First-principles data

crystal; symmetry; system; functional; remark; result; experiment
LaYFe2CGe2; Cm; -; HSEsol; -; density of states within about 0.4 eV of the Fermi level 0.345 states/eV per atom; -
Fe3Si; Fm-3m; -; optPBE-vdW; -; "density of states within about 0.4 eV of the Fermi level 0.912 states/eV per atom; spin polarisation near the Fermi level 7.43 %; largest spin moment on one atom 2.503 μB"; ordered moment = 1.35 μB (DO3 ordered, for Fe, polarized neutron diffraction)
YPtAu2; I-4m2; Pt_Y[0] center, 36-atom cell, from the pure elements; r2SCAN-L; doubtful: it includes the strain energy of another functional's geometry; formation energy 2.92 eV; -
Y6RuRh5; Cmmm; (010) surface, 21.5 Å film; SOGGA; doubtful: it includes the strain energy of another functional's geometry; surface energy 1.56 J/m2; -
YbRu2Si2; I4/mmm; V_Yb[0] center, 25-atom cell, from the pure elements; revTPSS; doubtful: it includes the strain energy of another functional's geometry; formation energy 4.80 eV; -
Mg5ZnGa6; Immm; (0 0 1)-oriented surface, 12.7 Å film; HSE06; doubtful: it includes the strain energy of another functional's geometry; surface energy 0.67 J/m2; -
VSe5; Cmcm; -; HSE06+D3(BJ); -; net magnetic moment 0.17 μB/atom; -
MgYRh4Sb2; R-3m; -; HSEsol; -; theoretical band gap 0.00 eV; -